DFT results

According to BEEF-vdW, trigonal Zr2Mo in P-3m1 has a V/N of 20 Å3/atom.
At the HSE06 level, monoclinic SbSO3F in P21/m shows a V/N of 18 Å3/atom.
According to r2SCAN+SOC, rhombohedral LaCuO3 (uniaxially strained by +1.2% along [0001]) has a V/N of 12 Å3/atom. Measurements on unstrained LaCuO3 (R-3c) find a volume of 11.54 Å³/atom (diffraction).
At the PBEsol level, orthorhombic TeO3 in Pnma shows a V/N of 12 Å3/atom. In the lab, TeO3 (R-3c) shows a volume of 11.27 Å³/atom (diffraction).